Calculated properties

DFT-PBEsol run on In₃Ga₄Sb₆As (Cm) finished: cell volume per atom = 30.1 Å³ per atom
DFT-PBEsol run on Pb₄Ge₃Sn (Cmm2), +1% biaxial strain in the (100) plane finished: cell volume per atom = 33.1 Å³ per atom
DFT-PBEsol run on AlGa₂N₂P (P3m1) finished: cell volume per atom = 13.6 Å³ per atom
DFT-r2SCAN run on GePb₂ (P-3m1) finished: cell volume per atom = 28.9 Å³ per atom
MS-B86bl run on Na₂SnF₆ (P-31m) finished: cell volume per atom = 14.7 Å³ per atom
SevenNet-0 (machine-learned potential) run on Ti₅Nb (Amm2), -1% uniaxial strain along [001] (remark: doubtful) finished: cell volume per atom = 17.3 Å³ per atom
DFT-PBEsol run on LaLuSi₂ (Amm2) finished: cell volume per atom = 22.3 Å³ per atom
PET-OMat-S (machine-learned potential) run on CaYPd₄Si₂P₂ (P4mm), +2% uniaxial strain along [110] finished: cell volume per atom = 17.2 Å³ per atom
GFN1-xTB (tight binding) run on NbW₇ (P4/mmm) finished: cell volume per atom = 16.7 Å³ per atom
DFT-PBEsol run on NaLaSn₂O₆ (P4/mmm) finished: cell volume per atom = 13.1 Å³ per atom
r2SCAN+D3(BJ) run on C₆Cl₄F₈N₂O₆ (P-1) finished: cell volume per atom = 14.6 Å³ per atom
MACE-MPA-0 (machine-learned potential) run on Ag₃Sn (P6₃/mmc) finished: cell volume per atom = 19.5 Å³ per atom; vs lab value: Ag3Sn (Pmmn): volume = 18.49 Å³/atom (diffraction)
DFT-PBEsol run on NbRu₂Ni (P4/mmm), -1.2% biaxial strain in the (100) plane finished: cell volume per atom = 13.3 Å³ per atom
TM run on GeZrO3 (Pm-3m) finished: cell volume per atom = 13.9 Å³ per atom
SG4 run on Mg₄Ta₄FeRu₃Ni₄ (P-43m) finished: cell volume per atom = 14.1 Å³ per atom
DFT-r2SCAN run on SnGeSe₂ (R-3m), +3% uniaxial strain along [11-20] finished: cell volume per atom = 25.0 Å³ per atom